First-principles data

| Formula | Space group | Case | experiment | Method | Remark | Result |
|---|---|---|---|---|---|---|
| PdSeS | Pca21 | (100) surface, 11.4 Å film | - | PBE | doubtful: it includes the strain energy of another functional's geometry | surface energy 0.62 J/m² |
| ZrSi2 | - | (110)-oriented film, about 7 Å thick | - | revPBE | - | work function 3.01 eV |
| Mg3F2Br4(100) surface | I4/mmm, no. 139 | 3.9 Å film | - | PBE | - | surface energy 0.26 J/m² |
| rhombohedral CrBr3 | - | 2D slab, 1 layer | bulk CrBr3 (R-3): optical gap 1.68 eV (4.2 K, optical absorption) | LDA | - | theoretical band gap 1.37 eV |
| LiAsSe2(110) surface | C2/m, no. 12 | 10.9 Å film | - | PBEsol | - | mean distance to the nearest neighbour 2.461 Å; distance between the film's outermost nuclei 8.429 Å; shortest distance between two atoms 2.338 Å |
| ordered NiPt2Ge0.5Si2.5 | Pm, no. 6 | - | - | PBE | - | density of states within about 0.4 eV of the Fermi level 0.255 states/eV per atom; energy of mixing from Ni6GeSi5 and Pt6GeSi5 in the Pm structure 27.20 meV/atom |
| ordered W0.5Mo0.5Se0.5Te1.5 | P21/m, no. 11 | 2D slab, 1 layer | - | optB88-vdW | doubtful: it includes the strain energy of another functional's geometry | formation energy -0.07 eV per atom |
| CdHfCl6 | R3 | sheet, 1 layer | - | PBE | - | theoretical band gap 3.71 eV |
| Fe3Ni2 | C2/m, no. 12 | - | Fe0.6Ni0.4 (alloy, Fm-3m): saturation moment per atom 1.78 μB (magnetisation) | PBE | - | net magnetic moment 1.80 μB per atom |
| CuO | - | (101)-oriented film, about 8 Å thick, with S for the outermost O | - | PBE+U | doubtful | work function 5.47 eV |
| ScAgS2 | R3m | (11-20) surface, 7.4 Å film | - | PBE | - | electron affinity 3.99 eV |
| bcc Ta | - | Fe at a substitutional site (Fe_{Ta}), 1 in 32 | - | PBE | - | substitution energy 0.01 eV |
| C | - | N at a substitutional site (N_{C}) in a sheet, 1 in 32 | - | PET-OMat-S+D3(BJ) (machine-learned potential) | - | substitution energy 0.19 eV |
| alpha-Sc(0001) surface | - | 5.1 Å film | Sc (P63/mmc): work function 3.5 eV | PBEsol | - | work function 3.41 eV |
| γ-Nb4N3 | I4/mmm | - | - | PET-OMat-S (machine-learned potential) | - | volume 12.2 Å³ per atom |
| Ta3CN2(010) surface | Amm2, no. 38 | 13.5 Å film | - | PBEsol | - | surface energy 3.83 J/m² |
| ordered In0.5Ga0.25Al0.25Sb | Cm, no. 8 | - | - | PBEsol | - | mean distance from Sb to its 4 nearest neighbours 2.739 Å |
| ordered Cd0.25Hg0.75Te | Pmm2, no. 25 | neutral Cd-on-Hg antisite (Cd_{Hg}) (site 1 of 4), 32-atom cell, from the pure elements | - | PBEsol | - | formation energy -0.46 eV |
| ordered Cd0.5Zn0.5S0.5Se0.5(11-20) surface | P3m1, no. 156 | 6.1 Å film | Cd0.5Zn0.5S0.5Se0.5 (wurtzite, P63mc): band gap 2.45 eV (film, 300 K, optical transmission) | PBE0@PBE | - | theoretical band gap 3.83 eV |
| Ti5C2N3 | R-3m, no. 166 | neutral Ti-site vacancy (V_{Ti}) (site 2 of 3), 40-atom cell, from the pure elements | - | revTPSS | doubtful: it includes the strain energy of another functional's geometry | formation energy 4.21 eV |
| Fe2O3 | R-3c, no. 167 | neutral Li at an interstitial site (Li_{i}), 40-atom cell | - | HSEsol | - | net spin moment of the cell 15 μB; largest spin moment on one atom 0.863 μB |
| HfSn4S10 | C2/m | sheet, 2 layers | - | optB88-vdW | doubtful: the k-mesh, or the interpolation on it, may be too coarse | electron affinity 5.91 eV |
| ScAlO3 perovskite | - | Hf substituting for Sc (Hf_{Sc}), 1 in 8 | - | PBEsol | - | lattice constant a 5.265 Å; lattice constant b 7.169 Å; lattice constant c 4.939 Å; mean distance from the doped site to its 8 nearest neighbours 2.226 Å; change in volume per atom 0.474 % |
| scheelite-type CaZnF4(001) surface | - | 11.2 Å film | - | PBE | - | ionization potential 8.31 eV |
| B2NAs | Pm, no. 6 | - | - | PBEsol | - | lattice constant a 5.787 Å; lattice constant b 2.838 Å; lattice constant c 7.440 Å |
| monoclinic ZrO2(001) surface | P21/c, no. 14 | 7.8 Å film | ZrO2 (phase not stated): electron affinity 2.5 eV | HSE06@PBE | - | electron affinity 2.58 eV |
| PtCu3(111) surface | Pm-3m, no. 221 | 10.8 Å film | - | PBE | - | mean distance to the nearest neighbour 2.611 Å; distance between the film's outermost nuclei 8.572 Å; shortest distance between two atoms 2.595 Å |
| α-quartz GeO2(0001) surface | - | 7.7 Å film | - | PBE | - | electron affinity 5.60 eV |
| VCoSi | F-43m, no. 216 | neutral vanadium-on-Si antisite, 24-atom cell, from the pure elements | - | PBE | - | formation energy 3.61 eV |
| NiCu2Au | P2/m | Li substituting for Au, 25% Li | - | LDA | - | density of states within about 0.4 eV of the Fermi level 0.588 states/eV per atom |
| InGa2N3(100) surface | Cmc21, no. 36 | 5.0 Å film | - | revPBE+D3(BJ) | - | ionization potential 5.84 eV |
| ordered PbZr0.5Ti0.5O3(010) surface | Amm2, no. 38 | 12.0 Å film | - | PBEsol | - | electron affinity 3.12 eV |